DFT results

Crystal  Space group  Functional  Calculated band gap [eV]  expt.
GeSbTe2Cl  R3m  hybrid DFT (HSE06)  1.20  -
BaBr2  P-3m1  hybrid DFT (HSE06)  5.45  -
TlBH4  P4/nmm  hybrid DFT (HSE06)  4.11  -
ScNa3Cl6  R-3  DFT (r2SCAN)  4.55  -
V2O5  C2/c  r2SCAN+rVV10  1.65  V2O5 (orthorhombic layered (Pmmn)): optical gap = 2.38 eV (optical reflectance)
AsNTeO7  P3  r2SCAN+D4  2.90  -
TaCuRb2Se4  Fddd  hybrid DFT (HSE06)  2.92  -
LiBe2H3I2  P321  hybrid DFT (HSE06)  4.68  -